DFT results

We ran r2SCAN meta-GGA on orthorhombic Sc₄ON₃ (#65) and found that its volume per atom is 11 Å3/atom.

We ran r2SCAN meta-GGA on orthorhombic magnesium cadmium telluride Mg₂CdTe₃ (#36) and found that its volume per atom is 34 Å3/atom.

We ran r2SCAN+rVV10 on rhombohedral intermetallic Ho₂FeAl₃ (#166) and found that its volume per atom is 19 Å3/atom.

When orthorhombic antimony(III) sulfide (#62) is calculated with HSE06+D3, the volume per atom is 23 Å3/atom. When Sb2S3 (Pnma) is measured, the volume is 24.36 Å³/atom (diffraction).

When tetragonal intermetallic Au₄Cd₉ (#139) is calculated with r2SCAN meta-GGA, the volume per atom is 22 Å3/atom.

When monoclinic SnAg₂Te₂S (#9) is calculated with r2SCAN meta-GGA, the volume per atom is 30 Å3/atom.

When orthorhombic scandium hafnium nitride ScHf₃N₄ (#65) is calculated with r2SCAN meta-GGA, the volume per atom is 12 Å3/atom.

We ran r2SCAN+rVV10 on AsTeSe3 (P21/m) and found that its volume per atom is 27 Å3/atom.

When tetragonal silver zinc gallium oxide AgZn₂GaO₄ (#121) is calculated with r2SCAN meta-GGA, the volume per atom is 13 Å3/atom.

We ran r2SCAN meta-GGA on pyrochlore Lu2V2O7 (Fd-3m) and found that its volume per atom is 11 Å3/atom.

When orthorhombic intermetallic Mg₂GaSn (#38) is calculated with r2SCAN+rVV10, the volume per atom is 22 Å3/atom.

When orthorhombic strontium lanthanum telluride SrLa₃Te₄ (#65) is calculated with r2SCAN meta-GGA, the volume per atom is 35 Å3/atom.